First-principles data

With DFT-r2SCAN, we obtain for trigonal Mn₂PtSb₆ (P3̄1m, no. 162) an enthalpy of formation of -0.14 eV atom⁻¹. With r2SCAN+rVV10, we obtain for monoclinic C₅H₆CoO₄ (P2/c, no. 13) an enthalpy of formation of -0.63 eV atom⁻¹. Calculations on monoclinic CeAu₂Br₆ (C2/c, no. 15) with r2SCAN+rVV10 yield an enthalpy of formation of -0.96 eV atom⁻¹. Calculations on tetragonal ZrIn₂Al (P4/mmm, no. 123) with DFT-r2SCAN yield an enthalpy of formation of -0.29 eV atom⁻¹. With DFT-r2SCAN, we obtain for FeGa (R-3m) an enthalpy of formation of -0.10 eV atom⁻¹. With DFT-r2SCAN, we obtain for tetragonal Ni₁₅GaSb₄ (P4/mmm, no. 123) an enthalpy of formation of -0.13 eV atom⁻¹. With DFT-r2SCAN, we obtain for tetragonal YCu₂F₈ (I422, no. 97) an enthalpy of formation of -2.64 eV atom⁻¹. Calculations on monoclinic Fe₃PdPt₆ (P2₁/m, no. 11) with DFT-r2SCAN yield an enthalpy of formation of -0.27 eV atom⁻¹. With DFT-r2SCAN, we obtain for monoclinic Na₂H₂Se (C2/c, no. 15) an enthalpy of formation of -0.73 eV atom⁻¹. With r2SCAN+U, we obtain for trigonal CsBaPuCl₆ (P3̄1c, no. 163) an enthalpy of formation of -2.54 eV atom⁻¹. With DFT-r2SCAN, we obtain for rhombohedral Li₂CaAu₂As₂ (R3̄m, no. 166) an enthalpy of formation of -0.80 eV atom⁻¹. With DFT-r2SCAN, we obtain for hexagonal MgAg₅ (P6̄2m, no. 189) an enthalpy of formation of -0.08 eV atom⁻¹. With DFT-r2SCAN, we obtain for monoclinic KCu₃Se₂ (C2/m, no. 12) an enthalpy of formation of -0.52 eV atom⁻¹. With DFT-r2SCAN, we obtain for tetragonal Ba₂MgPt₄Zn₃ (P4̄m2, no. 115) an enthalpy of formation of -0.73 eV atom⁻¹. With r2SCAN+U, we obtain for rhombohedral CuMn₃Fe₈O₁₆ (R3m, no. 160) an enthalpy of formation of -1.70 eV atom⁻¹. As measured, YZn3 (Pnma) has a formation enthalpy of -158.2 kJ/mol (powder, 298 K, zinc vapour pressure by dew point). Calculations on orthorhombic YZn₃ (Pmmn, no. 59) with DFT-r2SCAN yield an enthalpy of formation of -0.37 eV atom⁻¹.